Calculations on NbMoSeTe3 (P3m1) with HSE06 yield a density of states within about 0.4 eV of the Fermi level of 0.162 states/eV per atom, a spin polarisation near the Fermi level of -40.86 % and a largest spin moment on one atom of 0.706 μB.
Calculations on TaZrSr2O6 (Fm-3m) with HSEsol+SOC yield a density of states within about 0.2 eV of the Fermi level of 0.168 states/eV per atom.
Calculations on Cu2Pt3 (R-3m) with HSE12 yield a calculated band gap of 0.0 eV.
Calculations on In4Co6SnAu (P3m1) with MACE-MPA-0 (machine-learned potential) (remark: without LO-TO splitting) yield a top optical phonon of 230 cm⁻¹.
Calculations on Zr2HfS3Se3 (Cm) ((001) biaxial strain, ε∥ = +1.6%, ε⊥ = 0) with HLE16 yield a calculated band gap of 1.1 eV.
Calculations on TaNbW2Se6Te2 (P3m1) with rVV10 yield an energy of formation of -0.3 eV per atom.
With HSE06, we obtain for iron disilicide (Cmce) (at a pressure of 4 GPa) a longest distance from Fe to its first shell of neighbours of 2.397 Å and a change in volume of -1.864 %.
With MACE-MPA-0 (machine-learned potential), we obtain for FeMnGe (Pmmn) (biaxially strained by +2.4% in the (001) plane) a volume of 14 Å³ per atom.
With LDA, we obtain for C7H6As2 (P21) (at the lattice parameters of C7H6P2) a mean electron mass of 2.19 electron masses.
Calculations on Be8CoIrAl2 (P-4m2) with PBEsol yield a hole mass (harmonic mean over directions) of 0.317 m_e and a median energy of the optical transitions of 2.813 eV.
Measurements on PbO (P4/nmm) find a smallest direct gap of 2.84 eV (300 K, optical absorption). Calculations on β-PbO (Pbcm) with HSE06+D3 yield a calculated smallest direct gap of 3.459 eV.
Calculations on GaInCdGeN4 (I-4) (-3% axial strain in the [100] direction) with SOGGA11-X yield a calculated smallest direct gap of 3.642 eV.
With PET-MAD-S 1.6 (machine-learned potential), we obtain for In2HfF8 (C2/m) a lowest optical phonon at the zone centre (negative if imaginary) of 35.55 cm⁻¹.
Calculations on TaNb2VN4 (Pmm2) (+2% biaxial strain in the (001) plane) with PBEsol yield a volume of 10 Å³ per atom.
Calculations on α-diplatinum silicide (biaxially strained by +1.2% in the (100) plane) with HSE06 yield a calculated band gap of 0.0 eV.
Calculations on Y2C3N6 (R-3c) ((0001) biaxial strain, ε∥ = +3.6%, ε⊥ = 0) with r2SCAN yield a calculated band gap of 4.3 eV.